DFT (r2SCAN) predicts that Li₆CaPb₂O₆ (R3̄) has a formation energy of -1.83 eV/atom.
r2SCAN+rVV10 predicts that KNaBi2 (P21/c) has a formation energy of -0.41 eV/atom.
rev-vdW-DF2 gives HgPSeS2 (P-1) a formation energy of -0.18 eV/atom.
r2SCAN+rVV10 predicts that NaInBr₂ (R3̄m) has a formation energy of -1.22 eV/atom.
DFT (r2SCAN) predicts that Ca₇Mg₅Te₄O₂₄ (R3) has a formation energy of -2.49 eV/atom.
DFT (r2SCAN) predicts that LiPdAl₂ (Fm3̄m) has a formation energy of -0.65 eV/atom.
r2SCAN+rVV10 gives PdGeS (Pmn2₁) a formation energy of -0.48 eV/atom.
DFT (r2SCAN) predicts that FeIr₅ (P4/mmm) has a formation energy of -0.04 eV/atom.
DFT (PBEsol) predicts that Zr7Zn (C2) has a formation energy of -0.03 eV/atom.
DFT (PBEsol) gives ScCoAl₄Si (P4/mmm) a formation energy of -0.48 eV/atom.
DFT (PBE) predicts that Sr₃Mg₂Cu₂P₄ (P3̄m1) has a formation energy of -0.90 eV/atom.
DFT (r2SCAN) gives LiCuSn₂ (P3̄m1) a formation energy of -0.11 eV/atom.
DFT (r2SCAN) predicts that NaReN₂ (P6₃/mmc) has a formation energy of -0.47 eV/atom.
rev-vdW-DF2 gives 6R-PbI2 (R-3m) a formation energy of -0.60 eV/atom. Measurements on PbI2 (trigonal, P-3m1) find a formation enthalpy of -175.5 kJ/mol (298 K).
DFT (r2SCAN) predicts that K₃Ga₈Sn (I4̄m2) has a formation energy of -0.17 eV/atom.
r2SCAN+rVV10 gives InAlS₂ (C2/c) a formation energy of -0.93 eV/atom.
DFT (r2SCAN) gives cubic perovskite CaCoH₃ a formation energy of -0.52 eV/atom.
HSE06+D3 predicts that YCl₃ (yttrium chloride) (P6₃/mmc) has a formation energy of -2.50 eV/atom. In experiments on YCl3 (C2/m), the formation enthalpy is -1018 kJ/mol (298.15 K, solution calorimetry in hydrochloric acid).
DFT (r2SCAN) gives Sc5N4S (R-3m) a formation energy of -2.14 eV/atom.
DFT (r2SCAN) predicts that Ir₅Zn₂GaB₂ (P4/mbm) has a formation energy of -0.33 eV/atom.
r2SCAN+rVV10 gives Al₂SeS₄ (I4/m) a formation energy of -0.81 eV/atom.
r2SCAN+U predicts that NaFeF₃ (sodium iron trifluoride) (Cc) has a formation energy of -2.71 eV/atom.
DFT (r2SCAN) predicts that LiYRh4 (P63mc) has a formation energy of -0.47 eV/atom.
r2SCAN+rVV10 gives Na8PdBi7Sb2 (Pm) a formation energy of -0.38 eV/atom.
r2SCAN+rVV10 gives Ga₂SiF₆ (P3̄m1) a formation energy of -2.64 eV/atom.
DFT (r2SCAN) predicts that NaBiF₄ (sodium bismuth fluoride) (P3) has a formation energy of -2.76 eV/atom.
DFT (PBEsol) gives InNbS2 (P-6m2) a formation energy of -0.96 eV/atom.
r2SCAN+rVV10 predicts that CaRh₂Si₂ (I4/mmm) has a formation energy of -1.04 eV/atom.
DFT (r2SCAN) gives BaSrHg₄ (P6/mmm) a formation energy of -0.57 eV/atom.
DFT (r2SCAN) gives Sc2Hf5Ir3 (P4/mbm) a formation energy of -0.70 eV/atom.
r2SCAN+rVV10 predicts that MoP₂ (molybdenum diphosphide) (Cmc2₁) has a formation energy of -0.58 eV/atom.
DFT (r2SCAN) gives Lu3MgRu2 (P4/mmm) a formation energy of -0.42 eV/atom.